Computed values

FeB-type titanium monosilicide (#62), (100)-plane biaxial strain: +3%; PBEsol; average volume per atom 15 Å³ per atom
Bi₂Sr₂CaCu₂O₈ (#139); RPBE (remark: doubtful); density of states N(E) averaged over approximately EF ± 0.4 eV 0.163 states/eV per atom
tungsten trioxide (#113), (001)-plane biaxial strain: -1%; PBE; lattice parameter along the a axis 7.570 Å; cell parameter along the c axis 3.978 Å; theoretical density 6.755 g/cc; mean nearest-neighbour distance 1.809 Å; minimum first-shell distance around W 1.773 Å; maximum distance from W to its first-shell neighbors 2.209 Å [measured: unstrained WO3 (monoclinic, P21/c): density 7.2 g/cm³]
potassium tetrathiophosphate (#121); PET-MAD-S 1.6+D3(BJ) (machine-learned potential); softest optical mode frequency at q = 0 (negative if unstable) -37.58 cm-1
oldhamite (calcium sulfide), (001)-plane biaxial strain: -1.5%; r2SCAN; hole eff. mass (directional harmonic avg.) 0.514 m₀
Mg₂ZnSe₂S (#36); HSE06@PBE; computed band gap 3.5 eV
Co₂SiGe (#123); PET-OMat-S (machine-learned potential); average volume per atom 12 Å³ per atom
WZ indium phosphide; GW (G0W0@PBE); computed minimum direct energy gap 1.338 eV [measured: InP (P63mc): band gap 1.42 eV (nanostructure, 300 K, photoluminescence)]
AgAl (#187), (0001)-plane biaxial strain: +2%; TPSS; average volume per atom 17 Å³ per atom [measured: unstrained AgAl (R-3m): volume 17.18 Å³/atom (diffraction)]
CaHgF₃ (#161); PET-MAD-S 1.6 (machine-learned potential); softest optical mode frequency at q = 0 (negative if unstable) -155.9 cm-1
SnSi₃O₈ (#65), Cmm2 atomic arrangement; PBE+D3 (remark: doubtful: it includes the strain energy of another functional's geometry); ΔE relative to the Cmmm configuration -0.002 meV per atom
B2 LaAg; PBEsol; density of states N(E) averaged over approximately EF ± 0.2 eV 1.090 states/eV per atom; average Fermi velocity 4.577 10⁵ m/s; modulus of rigidity (Hill average) 14.54 GPa; Young's modulus E in the Hill approximation 40.22 GPa; elastic stiffness constant C11 66.56 GPa; elastic stiffness constant C12 52.73 GPa [measured: C11 60.3 GPa (270 K, elastic constant measurement), C12 43.2 GPa (270 K, elastic constant measurement)]
TiV₂ (#227), uniaxial [111] strain of +1.5%, laterally clamped; rev-vdW-DF2; density of states N(E) averaged over approximately EF ± 0.2 eV 2.739 states/eV per atom
bcc molybdenum; PBEsol; average volume per atom 15 Å³ per atom [measured: volume 15.58 Å³/atom (diffraction)]
AlV (#187); LDA; density of states N(E) averaged over approximately EF ± 0.2 eV 0.685 states/eV per atom
K₃Ta₂NbS₉ (#123); PBEsol; average volume per atom 22 Å³ per atom
Zr2CSn MAX phase (P63/mmc); r2SCAN; average volume per atom 18 Å³ per atom
Mo₂SSe₃ (#44), (010)-plane biaxial strain: +1%; GFN1-xTB (tight binding) (remark: doubtful: it relaxed to a cell whose proportions differ from the given one's by over 8%); average volume per atom 20 Å³ per atom
zinc blende lithium bromide; PBE+D3; computed minimum direct energy gap 5.069 eV [measured: LiBr (Fm-3m): band gap 7.9 eV]
InNaO (#123); RPBE; bulk modulus K 39 GPa
Zr₂TiSe₆ (#164); MACE-MPA-0 (machine-learned potential); average volume per atom 22 Å³ per atom
Mo₄Re (#12); PET-OMat-S (machine-learned potential); average volume per atom 16 Å³ per atom
Cs2InTlH6 (Fm-3m); MACE-MPA-0 (machine-learned potential); average volume per atom 20 Å³ per atom
Cu₂BiS₃ (#14), uniaxial strain ∥ [100]: +0.75%; PBEsol; strain energy Es 0.126 meV per atom; uniaxial stress (+ tensile, − compressive) 0.284 GPa
Li6ZnO4 (P42/nmc); RPBE (remark: without LO-TO splitting); highest phonon wavenumber at q = 0 (without LO–TO splitting) 660 cm-1
La₂Al₃Pb (#25); PBE; average volume per atom 27 Å³ per atom
GaB₃PSb₂As (#6); PBEsol; average volume per atom 17 Å³ per atom
W₃MoO₁₂ (#25); PET-OMAD-S (machine-learned potential); average volume per atom 14 Å³ per atom
gold (#225); WC+SOC; density of states N(E) averaged over approximately EF ± 0.2 eV 0.313 states/eV per atom; average Fermi velocity 12.54 10⁵ m/s
Cu₂NiSn (#6), uniaxial strain ∥ [100]: -0.5%; PBEsol; lattice parameter along the a axis 4.651 Å; lattice parameter b 4.278 Å; cell parameter along the c axis 5.334 Å; theoretical density 9.529 g/cc; mean nearest-neighbour distance 2.577 Å; minimum first-shell distance around Cu 2.537 Å
Zr₂SnPtSe₈, nanosheet, uniaxial strain of +1.6% parallel to the shortest primitive vector, no Poisson relaxation; GFN1-xTB (tight binding); strain energy Es 1.332 meV per atom; 2D uniaxial stress σ (positive in tension) 0.697 N/m
nitratine (sodium nitrate), +2.4% (0001) biaxial strain, out-of-plane dimension fixed; PBEsol (remark: without LO-TO splitting); highest phonon wavenumber at q = 0 (without LO–TO splitting) 1402 cm-1 [measured: NaNO3 (R-3c): highest zone-centre phonon 1384 cm⁻¹ (powder, film, micro-Raman)]